Ti2Ga2Al(310) surface (space group P4/m)
functional: r²SCAN+rVV10
surface energy per unit area: 1.9 J/m²

DyZrSb (space group I4/mmm)
functional: r2SCAN meta-GGA
formation energy: -0.9 eV atom⁻¹

SrIrIn2 (space group Cmcm)
functional: r2SCAN meta-GGA
surface energy of the most stable facet and termination: 0.71 J/m²

V2Mn4Al3(001) surface (space group I4/mmm), slab: large
functional: r2SCAN meta-GGA
energy of oxygen adsorption with the regularized-restored SCAN (r²SCAN) functional: -1.404 eV

Sm8Pd7PbSb16 (space group I-4m2)
functional: r2SCAN meta-GGA
formation energy: -0.9 eV atom⁻¹

Li3Rh2Ga3 (space group R3m)
functional: r2SCAN meta-GGA
crystallographic density Dx: 6.73 g/cm^3
decomposition energy ΔEd (compound minus competing phases): -2 meV atom⁻¹
energy of cohesion: 3.58 eV atom⁻¹
electronic DOS g(EF): 0.34 per eV per atom

delafossite CuTaN2 (space group R-3m)
functional: HSE06 hybrid DFT
theoretical band gap Eg: 1.5 eV
experiment: optical gap 1.5 eV (powder, diffuse reflectance)

Sc3Ga (space group P63/mmc)
functional: r2SCAN meta-GGA
maximum magnetic moment on an individual atom: 0.44 Bohr magnetons
spontaneous magnetization: 0.25 T
Fermi-level spin polarization magnitude: 73 %
E(lowest non-FM order) − E(FM): 12 meV per magnetic atom